{"formula": "VAs (vanadium arsenide)", "sg": "Cmcm", "xc": "r2SCAN meta-GGA", "mean atomic volume [Å^3/atom]": 16}
{"formula": "ScFeAl", "sg": "Amm2", "xc": "r2SCAN meta-GGA", "mean atomic volume [Å^3/atom]": 16}
{"formula": "U2PtC2", "sg": "I4/mmm", "xc": "r2SCAN meta-GGA", "mean atomic volume [Å^3/atom]": 16}
{"formula": "Ag2BeGeO4", "sg": "I-4", "xc": "r2SCAN meta-GGA", "mean atomic volume [Å^3/atom]": 12}
{"formula": "Pt3Cu4Zn", "sg": "Pmmm", "xc": "r2SCAN meta-GGA", "mean atomic volume [Å^3/atom]": 13}
{"formula": "NdCoRuSi2", "sg": "I-4m2", "xc": "r2SCAN meta-GGA", "mean atomic volume [Å^3/atom]": 16}
{"formula": "Bi2TeS2", "sg": "Pnma", "xc": "r2SCAN+rVV10", "mean atomic volume [Å^3/atom]": 28}
{"formula": "LaCo6Si4", "sg": "P-6m2", "xc": "r2SCAN meta-GGA", "mean atomic volume [Å^3/atom]": 13}
{"formula": "Be2Si2AsP3", "sg": "C2", "xc": "r2SCANh", "mean atomic volume [Å^3/atom]": 17}
{"formula": "Ca3Ga4O9", "sg": "Cmm2", "xc": "HSE06 hybrid DFT", "mean atomic volume [Å^3/atom]": 13, "experimental value": "volume = 13.39 Å³/atom (diffraction)"}
{"formula": "FePt5", "sg": "Cmmm", "xc": "r2SCAN meta-GGA", "mean atomic volume [Å^3/atom]": 15}
{"formula": "ZrNi4Zn", "sg": "F-43m", "xc": "r2SCAN meta-GGA", "mean atomic volume [Å^3/atom]": 13}
{"formula": "Ir3S8", "sg": "R-3", "xc": "r2SCAN+rVV10", "mean atomic volume [Å^3/atom]": 17}
{"formula": "zinc-blende AlAs", "sg": "F-43m", "xc": "HSEsol", "mean atomic volume [Å^3/atom]": 23, "experimental value": "volume = 22.67 Å³/atom (diffraction)"}
{"formula": "In7GaAs8", "sg": "F-43m", "xc": "r2SCAN+rVV10", "mean atomic volume [Å^3/atom]": 27}
{"formula": "Cu2ZnSnTe3Se", "sg": "Cm", "xc": "r2SCAN meta-GGA", "mean atomic volume [Å^3/atom]": 27}
{"formula": "Pb3CdSe4", "sg": "Cmmm", "xc": "r2SCAN+rVV10", "mean atomic volume [Å^3/atom]": 27}
{"formula": "LaHo2S4", "sg": "Cmcm", "xc": "r2SCAN meta-GGA", "mean atomic volume [Å^3/atom]": 24}
{"formula": "CaNb2O(P4O13)(P2O7)", "sg": "C2/m", "xc": "r2SCAN meta-GGA", "mean atomic volume [Å^3/atom]": 15, "experimental value": "volume = 14.41 Å³/atom (diffraction)"}
{"formula": "In2AsS", "sg": "P4/mmm", "xc": "r2SCAN meta-GGA", "mean atomic volume [Å^3/atom]": 22}
{"formula": "Na2Ba3Pd", "sg": "Cmmm", "xc": "r2SCAN meta-GGA", "mean atomic volume [Å^3/atom]": 48}
{"formula": "Si2Se3", "sg": "Pnma", "xc": "r2SCAN+rVV10", "mean atomic volume [Å^3/atom]": 23}
{"formula": "ScCoRu", "sg": "Imma", "xc": "r2SCAN meta-GGA", "mean atomic volume [Å^3/atom]": 15}
{"formula": "BiMoO4", "sg": "P21/c", "xc": "r2SCAN meta-GGA", "mean atomic volume [Å^3/atom]": 14}
{"formula": "beta-gallium oxyhydroxide", "xc": "r2SCAN meta-GGA", "mean atomic volume [Å^3/atom]": 8, "experimental value": "GaO(OH) (Pnma): volume = 8.21 Å³/atom (303 K, diffraction)"}
{"formula": "Zr2Nb2C3", "sg": "P4/mmm", "xc": "r2SCAN meta-GGA", "mean atomic volume [Å^3/atom]": 14}
{"formula": "Ho3SnTe2", "sg": "C2/m", "xc": "optB86b-vdW", "mean atomic volume [Å^3/atom]": 29}
{"formula": "ZnAl2Te4 (zinc aluminum telluride)", "sg": "I-4", "xc": "r2SCANh", "mean atomic volume [Å^3/atom]": 31}
{"formula": "Hg5O4Br2", "sg": "Ibam", "xc": "r2SCAN meta-GGA", "mean atomic volume [Å^3/atom]": 20, "experimental value": "volume = 19.32 Å³/atom (diffraction)"}
{"formula": "KDyTe2", "sg": "R-3m", "xc": "r2SCAN meta-GGA", "mean atomic volume [Å^3/atom]": 36}
{"formula": "Si2BP", "sg": "I-42d", "xc": "HSE06 hybrid DFT", "mean atomic volume [Å^3/atom]": 15}
{"formula": "PaPb3", "sg": "Pm-3m", "xc": "r2SCAN meta-GGA", "mean atomic volume [Å^3/atom]": 28}